First-principles data

We ran DFT-LDA on tetragonal FePd2Ga intermetallic (#123) (remark: doubtful) and found that its magnetocrystalline anisotropy K per atom (K > 0 for an easy axis) is 0.140 meV per atom and its MAE density (easy axis if positive) is 1.687 MJ/m³. We ran optB88-vdW on CsAgBr2 (P4/nmm) and found that its volume per atom is 35.4 Å³/atom. Measurements on CsAgBr2 (Cmcm) find a volume of 33.86 Å³/atom (diffraction). We ran HSE06 hybrid DFT on monoclinic NiPd2Sn4 intermetallic (#8) (-4.5% biaxial strain in the (010) plane, other dimensions held) and found that its near-Fermi-level density of states (DOS, window half-width ≈ 0.2 eV) is 0.284 states/eV per atom. We ran r2SCAN meta-GGA on RuRh2CoAl4 (R-3m) and found that its near-Fermi-level density of states (DOS, window half-width ≈ 0.2 eV) is 0.175 states/eV per atom. We ran GGA-PBEsol on Ga7NP6 (I-4m2) and found that its formation energy is -0.34 eV/atom. When Al2Se3 (Pna21) (at 1.5 GPa) is calculated with evGW0@PBEsol, the theoretical direct gap E_g,dir is 1.764 eV. Experiment gives Al2Se3 (defect wurtzite, P63mc) at ambient pressure a band gap of 3.1 eV (300 K). When trigonal magnesium zinc mercury arsenide (Mg4ZnHgAs4) (#156) (-4.5% uniaxial strain along [0001]) is calculated with PET-MAD-S 1.6+D3(BJ) (machine-learned potential), the volume per atom is 20.0 Å³/atom. When φ-AgIn2 (#140) (+1% uniaxial strain along [110]) is calculated with HSEsol, the theoretical band gap E_g is 0.00 eV. When unstrained AgIn2 (C16, I4/mcm) is measured, the band gap is 0 eV (a metal, no gap).